Simulation summary

In the lab, ErZn12 (I4/mmm) shows a volume of 15.65 Å³/atom (diffraction). According to r²SCAN, ErZn12 (I4/mmm) has a volume of 15.0 Å³ per atom.

According to r²SCAN+rVV10, InGa4Te7 (Pmn21) has a calculated least direct gap of 0.34 eV and a calculated band gap with spin-orbit coupling of 0.11 eV.

According to r²SCAN+rVV10, Sr2Pd (C2/m) has a colour CIELAB (L*) of 77, a colour CIELAB (a*) of 3, a colour CIELAB (b*) of 12 and a colour CIELAB (C*) of 12.

At the r²SCAN level, La4RhIr2 (C2/m) shows a shear modulus of 19.0 GPa, a Young's modulus of 51.5 GPa, a Poisson ratio of 0.36, a density of 8.64 g/cm³, a hydrostatic bulk modulus of 58.6 GPa and a universal anisotropy index of 0.45.

At the r²SCAN level, Sc12MgIn3 (P4/mmm) shows a resistivity times mean free path along worst axis of 32.1 ×10⁻¹⁶ Ω m² and a spin polarisation of current of 28 %.

According to r²SCAN+rVV10, NaBiTe2 (R-3m) has a quadrupole coupling size (Bi) of 28.8 MHz, a highest NQR line (Bi) of 4.81 MHz, a field gradient Vzz (Te) of -1.13 ×10²¹ V/m² and a field gradient's asymmetry (Te) of 0.00.

According to r²SCAN, Y4IrSe2S (Imma) has a mean Bader basin volume (Y) of 15.6 Å³, a mean Bader basin volume (Ir) of 34.4 Å³, a mean Bader basin volume (Se) of 32.6 Å³ and a mean Bader basin volume (S) of 28.4 Å³.

At the r²SCAN+U level, Sr3LaMn4O12 (Pmm2) shows a field gradient Vzz (La) of 1.81 ×10²¹ V/m², a field gradient's asymmetry (La) of 0.53, a quadrupole coupling size (La) of 9.03 MHz and a highest NQR line (La) of 1.88 MHz.

At the r²SCAN level, Hf4SiC2Sb (P-6m2) shows a field gradient Vzz (Si) of -7.76 ×10²¹ V/m², a field gradient's asymmetry (Si) of 0.00, a field gradient Vzz (C) of 0.15 ×10²¹ V/m², a field gradient's asymmetry (C) of 0.00, a field gradient Vzz (Sb) of -18.7 ×10²¹ V/m² and a field gradient's asymmetry (Sb) of 0.00.

At the r²SCAN level, CaAu4Al4 (P42/nmc) shows a states at the Fermi level of 0.32 per eV per atom.

At the r²SCAN level, MgZn3S4 (P-43m) shows an electrons per atom (filled shells, Zn 3d) of 10, a band centre from the valence band top (filled shells, Zn 3d) of -5.88 eV, an electrons per atom (filled shells, S 3p) of 5.3 and a band centre from the valence band top (filled shells, S 3p) of -2.21 eV.

According to r²SCAN, Ni3Sn (Pmmn) has a reflectance (450 nm) of 45 %, a reflectance (550 nm) of 56 %, a reflectance (633 nm) of 60 % and a reflectance (650 nm) of 61 %.

At the r²SCAN level, FePd5Cu2 (Fmm2) shows a site moments (Fe) of 3.53 μB.

At the r²SCAN level, Ba2Zn4Ga3Al (P-4m2) shows a mean Bader charge (Ba) of 1.20 e, a mean Bader charge (Zn) of -0.39 e, a mean Bader charge (Ga) of -0.43 e and a mean Bader charge (Al) of 0.44 e.

According to r²SCAN, Hf9TiIn2 (P4/mmm) has an interband ε2 (0.5 eV) of 80, an interband ε2 (0.75 eV) of 66, an interband ε2 (1 eV) of 52, an interband ε2 (1.25 eV) of 45, an interband ε2 (1.5 eV) of 34 and an interband ε2 (2 eV) of 20.

At the r²SCAN level, Rb4Y3PuO8 (R-3m) shows an energy of formation of -2.88 eV per atom.

At the r²SCAN+rVV10 level, MgInBi (F-43m) shows an energy of formation of -0.09 eV per atom.

According to r²SCAN, KLiMoO4·H2O (Pbca) has an electrons per atom (filled shells, K 3p) of 6.0, a band centre from the valence band top (filled shells, K 3p) of -10.71 eV, an electrons per atom (filled shells, Mo 4d) of 3.4, a band centre from the valence band top (filled shells, Mo 4d) of -3.05 eV, an electrons per atom (filled shells, O 2p) of 4.9 and a band centre from the valence band top (filled shells, O 2p) of -1.60 eV.

According to r²SCAN, Sc2CoAl3 (P63/mmc) has a log moment slope with log volume of 4.65 and a hydrostatic bulk modulus of 108 GPa.

At the r²SCAN level, MnAu3 (I4/mmm) shows a largest spin moment within a sphere of 4.34 μB.

According to r²SCAN, SrPdSn6 (Amm2) has a reflectance (450 nm) of 68 %, a reflectance (550 nm) of 71 %, a reflectance (633 nm) of 71 % and a reflectance (650 nm) of 71 %.

At the r²SCAN level, ScPd3Ga3 (R-3) shows a nearest neighbours (Pd–Ga) of 2.53 Å and a nearest neighbours (Sc–Pd) of 2.77 Å.

According to r²SCAN + spin-orbit coupling, Pb8O5(AsO4)2 (C2/m) has a valence spin splitting of 0.00 meV, a valence spin splitting coefficient α of 0.00 eV Å, a conduction spin splitting of 0.00 meV and a conduction spin splitting coefficient α of 0.00 eV Å.

According to r²SCAN, Sr2ScGaS5 (Cmc21) has a gap slope with pressure of -48.2 meV/GPa, a calculated gap slope with log volume of 2.46 eV, a calculated least direct gap slope with log volume of 2.08 eV and a hydrostatic bulk modulus of 51.0 GPa.

At the r²SCAN level, Ca4PtAu2 (R-3m) shows a wavelength (dip in reflectance) of 500 nm and a reflectance (dip in reflectance) of 23 %.

According to r²SCAN+U, Sr3Fe2RhO9 (P4/mmm) has an interband ε2 (3 eV) of 7.1 and an interband ε2 (5 eV) of 2.3.

At the r²SCAN shifted to the HSE06 gap level, KTlZnF4 (I4mm) shows a refractive index at 589 nm (across c) of 1.70 and a refractive index at 589 nm (along c) of 1.69.

According to HSE06, Cs4OAt2 (I4/mmm) has a calculated least direct gap of 1.74 eV, a calculated band gap with spin-orbit coupling of 1.71 eV and a calculated least direct gap with spin-orbit coupling of 1.71 eV.

According to r²SCAN+rVV10, KLiNpSe3 (P21/m) has a sizes of spin moments (with spin-orbit coupling, Np) of 2.85 μB.

At the HSE06 level, Ca2(AsO4)Cl (Pbcm) shows a calculated least direct gap of 5.78 eV and a calculated band gap with spin-orbit coupling of 5.78 eV.

When Ni2MnGa (Fm-3m) is measured, the bulk modulus is 146 GPa (L2_1). At the r²SCAN level, Ni2MnGa (Fm-3m) shows a log moment slope with log volume of 0.73 and a hydrostatic bulk modulus of 163 GPa.

According to r²SCAN, SrPtSbO6 (P312) has a permittivity at 633 nm (ε1) of 3.1 and a permittivity at 633 nm (ε2) of 1.1.